Calculations on monoclinic ordered SbSI0.75Cl0.25 (space group Cm, no. 8) with HSE06+D3(BJ) yield a computed VBM–CBM gap of 1.61 eV.
Calculations on monoclinic PdAs2 (space group C2/c, no. 15) with PET-OMAD-S (machine-learned potential) yield a volume per atom of 19.6 Å3/atom. Experiment gives PdAs2 (Pa-3) a volume of 17.87 Å³/atom (diffraction).
With HSE06, we obtain for rhombohedral VGaF6 (space group R-3, no. 148) (+2.25% biaxial strain in the (0001) plane) a volume per atom of 13.2 Å3/atom.
With LDA, we obtain for hcp Au a density of states N(E) averaged over approximately E_F ± 0.2 eV of 0.288 states/eV per atom and a Fermi-surface average of v_F of 12.85 10⁵ m/s.
With r2SCAN, we obtain for orthorhombic Au2ScF5 (space group Immm, no. 71) (at 6 GPa) a volume per atom of 13.6 Å3/atom.
With LDA, we obtain for Cr3Ge (space group Pm-3n) (-4.5% biaxial strain in the (111) plane) a density of states N(E) averaged over approximately E_F ± 0.2 eV of 0.729 states/eV per atom.
Calculations on orthorhombic ordered Mg0.2Hg0.8S0.2Te0.8 (space group Imm2, no. 44) (-3% uniaxial strain along [001], other dimensions held) with MACE-MPA-0 (machine-learned potential) yield a total energy per atom referenced to zero strain of 4.622 meV/atom and an axial stress under uniaxial loading (tensile positive) of -1.414 GPa.
Calculations on trigonal Cd2Zn4Se3Te3 (space group P3m1, no. 156) with Stillinger-Weber (force field) yield a volume per atom of 27.1 Å3/atom.
With PET-MAD-S 1.6 (machine-learned potential), we obtain for tetragonal TiAgGa (space group P4/nmm, no. 129) a lowest q = 0 optical phonon frequency ν_opt (minus sign if imaginary) of 64.31 1/cm.
With PBEsol, we obtain for tetragonal La3MnSb (space group P4mm, no. 99) (remark: without LO-TO splitting) a highest-frequency Γ mode without LO–TO splitting of 228 1/cm.
With LDA, we obtain for tetragonal K2Ca2BiAs (space group P4mm, no. 99) an effective mass of electrons of 0.21 m0.
With r2SCAN, we obtain for AgIn2AsTe2 (space group I-4m2) (remark: doubtful: the gap is so narrow that the bands may be crossed or inverted) a computed min. direct gap of 0.096 eV.
Calculations on hexagonal Ti4Al3 (space group P6/mmm, no. 191) (+4.5% shear strain between [1-100] and [0001]) with MACE-MPA-0 (machine-learned potential) yield a total energy per atom referenced to zero strain of 5.363 meV/atom and a shear stress of 2.258 GPa.
With PET-OMat-S (machine-learned potential), we obtain for tetragonal YNi2GeP (space group I4mm, no. 107) a lowest q = 0 optical phonon frequency ν_opt (minus sign if imaginary) of 94.91 1/cm.
With SevenNet-0 (machine-learned potential), we obtain for tetragonal BaAu2GaGe (space group I-4m2, no. 119) (-2.25% biaxial strain in the (110) plane) a total energy per atom referenced to zero strain of 4.565 meV/atom and a mean biaxial stress (tension positive) of -1.357 GPa.
With LDA, we obtain for orthorhombic YNiB2 (space group Amm2, no. 38) a density of states N(E) averaged over approximately E_F ± 0.2 eV of 0.652 states/eV per atom and a Fermi-surface average of v_F of 2.598 10⁵ m/s.
Calculations on SrIn2I4 (space group C2/m) (-2.4% biaxial strain in the (010) plane) with rVV10 yield a lowest q = 0 optical phonon frequency ν_opt (minus sign if imaginary) of 26.28 1/cm.
With SCAN+rVV10, we obtain for rhombohedral ordered Mg0.75Cd0.25Te0.25S0.75 (space group R3m, no. 160) (-1% uniaxial strain along [11-20]) a volume per atom of 25.2 Å3/atom.
Calculations on Ir2Ni (space group Immm) with HSE06 yield a volume per atom of 12.9 Å3/atom.
With PBEsol, we obtain for tetragonal RuPt2Cd (space group P4/mmm, no. 123) a density of states N(E) averaged over approximately E_F ± 0.2 eV of 0.919 states/eV per atom, a Fermi-surface average of v_F of 3.408 10⁵ m/s, a modulus of rigidity (Hill average) of 86.80 GPa, a Hill-averaged Young's modulus of 230.5 GPa, an elastic constant C11 of 387.8 GPa and an elastic constant C12 of 122.1 GPa.
Calculations on hexagonal Be3N2 with PBEsol yield a volume per atom of 6.8 Å3/atom. In the lab, Be3N2 (Ia-3) shows a volume of 6.75 Å³/atom (diffraction).
Calculations on hexagonal CaAuAs (space group P-6m2, no. 187) (+4.5% uniaxial strain along [1-100]) with r²SCAN+D3(BJ)-ATM+SOC yield a density of states N(E) averaged over approximately E_F ± 0.2 eV of 0.229 states/eV per atom, a Fermi-surface average of v_F of 4.414 10⁵ m/s, a total energy per atom referenced to zero strain of 12.55 meV/atom and an axial stress under uniaxial loading (tensile positive) of 3.927 GPa.
Calculations on orthorhombic CdHg2Te3 (space group Cmc21, no. 36) with HSE06 yield a volume per atom of 35.4 Å3/atom.
With HISS, we obtain for rhombohedral ordered Hg0.8Cd0.2S (space group R3m, no. 160) (on the lattice of Hg4ZnS5) a computed VBM–CBM gap of 1.09 eV.
With LDA, we obtain for tetragonal RbLiWO4 (space group I-4, no. 82) a computed VBM–CBM gap of 4.62 eV.
Calculations on orthorhombic Ca2Rh2Hg (space group Immm, no. 71) with r2SCAN yield a ΔH_f of -0.46 eV per atom.
With PET-OMat-S (machine-learned potential), we obtain for Sc2IrPd (space group Cmmm) a volume per atom of 17.5 Å3/atom.
Calculations on triclinic CuAgGa2Se2Te2 (space group P1, no. 1) with r2SCAN (remark: without LO-TO splitting) yield a highest-frequency Γ mode without LO–TO splitting of 232 1/cm.
With vdW-DF2, we obtain for MgZn3Se2Te2 (space group P3m1) (-3.6% biaxial strain in the (0001) plane) (remark: without LO-TO splitting) a highest-frequency Γ mode without LO–TO splitting of 290 1/cm.
With LDA, we obtain for cubic Zr2TiAl (space group Fm-3m, no. 225) (remark: doubtful) a volume per atom of 18.6 Å3/atom.
Calculations on orthorhombic MnTe (space group Cmc21, no. 36) (+2.4% uniaxial strain along [100], other dimensions held) with r2SCAN yield a net magnetization of 0.00 μB per atom.
Calculations on CdAsP (space group I212121) with HSE06 yield a computed min. direct gap of 1.774 eV.